Simulation summary

Calculations on RhAsS (P2₁3) with DD-r2SCANH with spin-orbit coupling yield a computed band gap Eg of 1.67 eV. Experimentally, RhAsS (phase not stated) has a band gap of 1.2 eV. With HSE06, we obtain for lanthanum ruthenium telluride (La₅RuTe₄) (I4/m) a computed band gap Eg of 0.00 eV. Calculations on chalcopyrite AgAlSe2 (I-42d) with r2SCANh yield a computed band gap Eg of 2.41 eV. As measured, it has a band gap of 2.55 eV. Calculations on CsPN2 (Cmce) with HSE06 yield a computed band gap Eg of 4.30 eV. With HSE06, we obtain for titanium tin oxide (Ti₃SnO₈) (P2) a computed band gap Eg of 4.04 eV. Calculations on MgHgCd2Se4 (I-42m) with HSE06 yield a computed band gap Eg of 1.56 eV. With r2SCAN+U+rVV10, we obtain for kagome-staircase Ni₃V₂O₈ a computed band gap Eg of 2.80 eV. Experiment gives Ni3V2O8 (Cmce) a band gap of 2.35 eV (Kagome staircase, commensurate antiferromagnetic state, single crystal, 1.6 K, optical absorption). Calculations on Ga₄SbSe₃ (I4/mmm) with r2SCAN+rVV10 yield a computed band gap Eg of 0.00 eV. Calculations on spinel AgIn₅S₈ with HSE06 yield a computed band gap Eg of 0.95 eV. In the lab, AgIn5S8 (alloy, Fd-3m) shows a band gap of 1.84 eV (ellipsometry). With r2SCAN+rVV10, we obtain for Na2GeS3 (P-1) a computed band gap Eg of 2.65 eV. Calculations on zinc hafnium oxide (ZnHfO₃) (R3̄) with PBE0 yield a computed band gap Eg of 6.42 eV. Calculations on magnesium mercury telluride (MgHg₂Te₃) (Cc) with HSE06 yield a computed band gap Eg of 0.99 eV. With an optimally tuned hybrid with spin-orbit coupling, we obtain for CsPt2S3 (R-3m) a computed band gap Eg of 2.27 eV. With HSE06, we obtain for ordered MgSn₀.₅Si₀.₅P₂ (I4̄) a computed band gap Eg of 2.34 eV. Calculations on calcium tantalum oxide (Ca₅Ta₄O₁₅) (P3̄c1) with r2SCANh yield a computed band gap Eg of 4.75 eV. Calculations on ordered BeSiAs₀.₅P₁.₅ (C2) with HSE06 yield a computed band gap Eg of 1.66 eV. With rev-vdW-DF2, we obtain for CaCdSn (P-62m) a computed band gap Eg of 0.00 eV. Calculations on yttrium tantalum oxide (Y₆TaO₁₂) (R3̄) with r2SCAN yield a computed band gap Eg of 0.00 eV. Calculations on lanthanum platinum iodide (LaPtI) (P2₁3) with HSE06 yield a computed band gap Eg of 2.46 eV. Calculations on wollastonite-type CaGeO₃ with DD-RSH-CAM with spin-orbit coupling yield a computed band gap Eg of 7.67 eV. Calculations on calcium cobalt iridium oxide (Ca₂CoIrO₆) (P2₁/c) with HSE06 yield a computed band gap Eg of 0.97 eV. With HSE06, we obtain for KTbSe4 (P4/nbm) (remark: 4f levels left out) a computed band gap Eg of 1.24 eV. In experiments on it, the band gap is 1.65 eV (UV-vis reflectance). Calculations on lithium yttrium sulfide (LiYS₂) (R3̄m) with HSE06 yield a computed band gap Eg of 2.90 eV. Calculations on barium gallium nitride (Ba₃GaN₃) (P6₃/m) with DD-RSH-CAM with spin-orbit coupling yield a computed band gap Eg of 1.42 eV.